{"formula": "rhombohedral ScInN2", "sg": "No. 166", "xc": "DFT (PBE)", "remark": "without LO-TO splitting", "highest Γ-point phonon frequency [1/cm]": 563}
{"formula": "tetragonal Ta2WRu", "sg": "No. 123", "case": "+3% [110] uniaxial strain", "xc": "DFT (PBEsol)", "remark": "without LO-TO splitting", "highest Γ-point phonon frequency [1/cm]": 209}
{"formula": "tetragonal GaAlSb2", "sg": "No. 115", "case": "-3% (001) biaxial strain", "xc": "PET-OMAD-S (machine-learned potential)", "remark": "without LO-TO splitting", "highest Γ-point phonon frequency [1/cm]": 334}
{"formula": "rhombohedral ZrRuN2", "sg": "No. 166", "xc": "PET-OMAD-S+D3(BJ) (machine-learned potential)", "remark": "without LO-TO splitting", "highest Γ-point phonon frequency [1/cm]": 636}
{"formula": "SiS2", "sg": "P21/c", "case": "+1.5% biaxial strain in the (100) plane, other dimensions held", "experiment": "unstrained SiS2 (bulk chain structure of edge-sharing tetrahedra, Ibam): highest zone-centre phonon = 630 cm⁻¹ (Raman)", "xc": "PBE+D3(BJ)", "remark": "without LO-TO splitting", "highest Γ-point phonon frequency [1/cm]": 588}
{"formula": "galena (PbS)", "sg": "No. 225", "experiment": "highest zone-centre phonon = 65 cm⁻¹ (at 300 K)", "xc": "optB86b-vdW", "remark": "without LO-TO splitting", "highest Γ-point phonon frequency [1/cm]": 73}
{"formula": "tetragonal Cd2SeTe", "sg": "No. 115", "xc": "MACE-MPA-0+D3(BJ) (machine-learned potential)", "remark": "without LO-TO splitting", "highest Γ-point phonon frequency [1/cm]": 163}
{"formula": "PbSnHf2O6", "sg": "P4/mmm", "xc": "MACE-MPA-0 (machine-learned potential)", "remark": "without LO-TO splitting", "highest Γ-point phonon frequency [1/cm]": 747}
{"formula": "Hf2S3Se", "case": "2D sheet", "xc": "PET-OMat-S+D3(BJ) (machine-learned potential)", "remark": "without LO-TO splitting", "highest Γ-point phonon frequency [1/cm]": 317}
{"formula": "CdI2-type HfSe2", "case": "+4.5% shear deformation between [11-20] and [0001]", "xc": "PBE+D3(BJ)", "remark": "without LO-TO splitting", "highest Γ-point phonon frequency [1/cm]": 219}
{"formula": "tetragonal GaAlBi2", "sg": "No. 115", "xc": "SevenNet-0 (machine-learned potential)", "remark": "without LO-TO splitting", "highest Γ-point phonon frequency [1/cm]": 258}
{"formula": "ZnSnS2", "sg": "R-3m", "xc": "PET-OMat-S (machine-learned potential)", "remark": "without LO-TO splitting", "highest Γ-point phonon frequency [1/cm]": 242}
{"formula": "La4SbBi3", "sg": "Pm-3m", "xc": "AM05", "remark": "without LO-TO splitting", "highest Γ-point phonon frequency [1/cm]": 124}
{"formula": "rhombohedral MgZnO2", "sg": "No. 166", "case": "-2.25% axial strain along [0001] at fixed cross-section", "xc": "PBE+U+D3(BJ)-ATM", "remark": "without LO-TO splitting", "highest Γ-point phonon frequency [1/cm]": 554}
{"formula": "CsCaBr2I", "sg": "Pmma", "xc": "DFT (PBE)", "remark": "without LO-TO splitting", "highest Γ-point phonon frequency [1/cm]": 184}
{"formula": "WSeTe", "case": "2D sheet, in-plane ε_xx = ε_yy = +1%", "xc": "PET-OMat-S (machine-learned potential)", "remark": "without LO-TO splitting", "highest Γ-point phonon frequency [1/cm]": 272}
{"formula": "orthorhombic Mg7SSe6", "sg": "No. 44", "xc": "PBE+D3(BJ)", "remark": "without LO-TO splitting", "highest Γ-point phonon frequency [1/cm]": 366}
{"formula": "Pb2SnS3", "sg": "P-3m1", "xc": "PET-OMat-S (machine-learned potential)", "remark": "without LO-TO splitting", "highest Γ-point phonon frequency [1/cm]": 223}
{"formula": "MoS2", "case": "2D sheet, uniaxial Δa/a_0 = +3% at fixed transverse dimensions, with a the shortest lattice vector", "xc": "PW91", "remark": "without LO-TO splitting", "highest Γ-point phonon frequency [1/cm]": 449}
{"formula": "γ''-FeN", "case": "+2.4% biaxial strain parallel to (001), zero out-of-plane strain", "xc": "DFT (PBEsol)", "remark": "without LO-TO splitting", "highest Γ-point phonon frequency [1/cm]": 616}
{"formula": "hexagonal BiTeCl", "sg": "No. 186", "xc": "r2SCAN+rVV10", "remark": "without LO-TO splitting", "highest Γ-point phonon frequency [1/cm]": 196}
{"formula": "monoclinic Nb2Mo4IrPt", "sg": "No. 6", "xc": "PET-OMAD-S (machine-learned potential)", "remark": "without LO-TO splitting", "highest Γ-point phonon frequency [1/cm]": 278}
{"formula": "A7 Sb", "case": "+2% (0001) biaxial strain", "experiment": "unstrained Sb (A7 (Sb-I), R-3m): highest zone-centre phonon = 149.8 cm⁻¹ (300 K, Raman spectroscopy)", "xc": "DFT (PBE)", "remark": "without LO-TO splitting", "highest Γ-point phonon frequency [1/cm]": 137}
{"formula": "cubic NiSi", "sg": "No. 216", "case": "P = 12 GPa", "experiment": "NiSi (Pnma): highest zone-centre phonon = 398 cm⁻¹ (film, Raman scattering at room temperature)", "xc": "PET-OMat-S (machine-learned potential)", "remark": "without LO-TO splitting", "highest Γ-point phonon frequency [1/cm]": 419}